DFT results

[r2SCAN+rVV10] Cs7SiAs7S15 (space group P1, #1): volume = 31.0 Å³/atom
[r2SCAN+rVV10] CaBeI4 (space group P2_1/c, #14): volume = 36.9 Å³/atom
[r2SCAN+rVV10] NiHfF7 (space group P2_12_12_1, #19): volume = 11.9 Å³/atom
[r2SCAN] Zn20Si20AsN39 (space group P1, #1): volume = 10.5 Å³/atom
[r2SCAN] CaSmAlSiO6 (space group R3, #146): volume = 9.8 Å³/atom
[r2SCAN] Sr2TaO3N (space group Immm): volume = 14.7 Å³/atom
[r2SCAN+rVV10] Sc6Sb2N5 (space group P6_3/mmc, #194): volume = 14.9 Å³/atom
[r2SCAN] niobium dioxide (NbO2) (space group P2_1/c, #14): volume = 11.7 Å³/atom; vs experimental value: NbO2 (I41/a): volume 11.71 Å³/atom (diffraction)
[r2SCAN] La3CO2 (space group P-3m1, #164): volume = 18.7 Å³/atom
[r2SCAN] Ba2CeO4 (space group Pbam, #55): volume = 18.6 Å³/atom
[r2SCAN+rVV10] W8Mo5Te26 (space group Ama2, #40): volume = 27.0 Å³/atom
[r2SCAN] PdPtBi2 (space group P-3m1, #164): volume = 22.8 Å³/atom
[r2SCAN] La2SbN (space group Cmcm, #63): volume = 28.0 Å³/atom
[r2SCAN] tantalum borate (TaBO4) (space group I4_1/amd, #141): volume = 8.8 Å³/atom; vs experimental value: volume 8.82 Å³/atom (diffraction)
[r2SCAN] KPd5 (space group P6/mmm, #191): volume = 18.6 Å³/atom
[r2SCAN+rVV10] AgAlSeS (space group I2_12_12_1, #24): volume = 22.5 Å³/atom
[r2SCAN+rVV10] PtSbAs (space group P2_13, #198): volume = 20.2 Å³/atom
[r2SCAN] K2Ni9B6 (space group R-3c, #167): volume = 11.6 Å³/atom
[r2SCAN] Ti8O15 (space group C2/m, #12): volume = 12.2 Å³/atom; vs experimental value: Ti8O15 (P-1): volume 10.52 Å³/atom (diffraction)
[r2SCANh] sodium triniobate (NaNb3O8) (space group P2_1/m, #11): volume = 15.1 Å³/atom; vs experimental value: NaNb3O8 (Pmmn): volume 14.05 Å³/atom (diffraction)
[r2SCAN+rVV10] BaAg2SiSe3S (space group Cm, #8): volume = 24.9 Å³/atom
[HSE06+D3] LiSn3 (space group I-42d): volume = 24.6 Å³/atom
[r2SCAN] C2AS (Ca2Al2SiO7) (space group Cc, #9): volume = 12.8 Å³/atom; vs experimental value: Ca2Al2SiO7 (P-421m): volume 12.57 Å³/atom (diffraction)
[r2SCAN+rVV10] La6Co11Ga3 (space group I-42m, #121): volume = 18.7 Å³/atom